Compound & Symmetry & Case & Theory & Remark & Result & experimental value \\
\hline
YTlSSe & P6₃mc & P(S), substitution level 1/8 & DFT-r2SCAN & doubtful: the moment doesn't fit the electron count, so bands are partly filled on this k-mesh & calculated largest gap near EF 1.364 eV; calculated energy separation between the highest filled and lowest empty states 0.000 eV & - \\
Li₂MgZnN₂ & R3m & - & DFT-PBEsol & - & calculated largest gap near EF 1.429 eV; calculated energy separation between the highest filled and lowest empty states 1.429 eV & - \\
Ba₂Bi₂O₇ & Imma & - & DFT-HSE06 & - & calculated largest gap near EF 1.557 eV; calculated energy separation between the highest filled and lowest empty states 1.557 eV & - \\
ordered In₀.₄Al₀.₆P & I-4m2 & - & DD-RSH-CAM & - & calculated largest gap near EF 2.193 eV; calculated energy separation between the highest filled and lowest empty states 2.193 eV & - \\
TlCuSe & P4/nmm & Se(Tl)⁰, 24-site supercell & LC-ωPBE & - & calculated largest gap near EF 2.408 eV; calculated energy separation between the highest filled and lowest empty states 0.000 eV & TlCuSe (P4/nmm): band gap 0.56 eV (polycrystal, doped, Arrhenius fit of Hall carrier density) \\
Ca₂LaRuO₆ & Pc & - & HSE12s & not the ground state & calculated largest gap near EF 2.974 eV; calculated energy separation between the highest filled and lowest empty states 2.974 eV; maximum spin magnetic moment on a single atom 1.981 μB & - \\
CsLiHgSe₂ & I-4m2 & Mg(Li), substitution level 1/5 & DFT-HSE06 & - & calculated largest gap near EF 1.621 eV; calculated energy separation between the highest filled and lowest empty states 0.000 eV & - \\
InGaAl3Sb5 & R3m & Ge substituting for Sb (site 3 of 5), 1 in 20 & DFT-r2SCAN & - & calculated largest gap near EF 0.535 eV; calculated energy separation between the highest filled and lowest empty states 0.000 eV & - \\
Cs₂CaCl₂I₂ & I4/mmm & Br(I), substitution level 1/10 & r2SCAN+D3(BJ) & - & calculated largest gap near EF 4.957 eV; calculated energy separation between the highest filled and lowest empty states 4.957 eV & - \\
β-ZnMoO₄ & - & Fe(Zn), substitution level 1/4 & DFT-HSE06 & - & calculated largest gap near EF 1.603 eV; calculated energy separation between the highest filled and lowest empty states 1.603 eV; total spin magnetic moment of the cell 4 μB; maximum spin magnetic moment on a single atom 3.585 μB & undoped ZnMoO4 (wolframite, P2/c): band gap 3.22 eV \\
Th2S3-type Ti₂O₃ & Pnma & - & DFT-HSE06 & - & calculated largest gap near EF 0.859 eV; calculated energy separation between the highest filled and lowest empty states 0.859 eV & Ti2O3 (α, R-3c): band gap 0.1 eV (approximate value) \\
ordered Ga₀.₄Al₀.₆N & C2/m & S(N) (site 2 of 3), substitution level 1/20 & WC & - & calculated largest gap near EF 1.648 eV; calculated energy separation between the highest filled and lowest empty states 0.000 eV & Ga0.4Al0.6N (alloy, P63mc): band gap 5.0 eV (film, 10 K, band-edge photoluminescence peak) \\